Simulation summary

We ran PET-OMat-S (machine-learned potential) on AgInCuSn (Pm, no. 6) (under an applied pressure of 1 GPa) and found that its cell volume per atom is 20.7 Å³/atom.
We ran GGA-PBEsol on GeHfO4 (Cmmm) and found that its bulk modulus is 228 GPa. As measured, GeHfO4 (I41/a) has a bulk modulus of 242 GPa (high-pressure angle-dispersive powder X-ray diffraction).
When CuSnO2 (P4mm) (-1% uniaxial strain along [100]) is calculated with LDA+SOC, the N(E) within ~0.2 eV of EF is 0.434 states/eV per atom and the mean Fermi velocity ⟨vF⟩ is 3.359 10⁵ m/s.
We ran rev-vdW-DF2 on SrPbSbI (R3m, no. 160) and found that its electron effective mass m* is 0.34 m_0.
We ran PET-OMat-S (machine-learned potential) on Hf3Zr3N4 (Cm) and found that its cell volume per atom is 14.3 Å³/atom.
When Mo2RuCo (P3m1, no. 156) is calculated with r²SCAN, the cell volume per atom is 14.1 Å³/atom.
We ran PBE+D3(BJ) on Sc2Se2Te (R3m, no. 160) (under biaxial strain of -0.5% in the (0001) plane) and found that its elastic strain energy is 0.475 meV atom⁻¹ and its mean biaxial stress (tension positive) is -0.554 GPa.
We ran GGA-PBE on ScLaSi2O7 (C2, no. 5) (remark: doubtful) and found that its hole conductivity effective mass (directional harmonic mean) is 2.027 m_0.
When a sheet of FeSe (+1% uniaxial strain along a shortest lattice vector) is calculated with PW91 (remark: doubtful), the N(E) within ~0.2 eV of EF is 0.706 states/eV per atom.
We ran LDA on WC-type niobium nitride (under biaxial strain of +0.5% in the (0001) plane) and found that its cell volume per atom is 10.6 Å³/atom. Experimentally, unstrained NbN (P-6m2) has a volume of 10.44 Å³/atom (diffraction).
When Pd2Ge (P63/mmc, no. 194) is calculated with revPBE, the cell volume per atom is 15.8 Å³/atom.
When ordered CdSe0.2Te0.8 (R3m, no. 160) is calculated with Stillinger-Weber (force field), the cell volume per atom is 32.7 Å³/atom.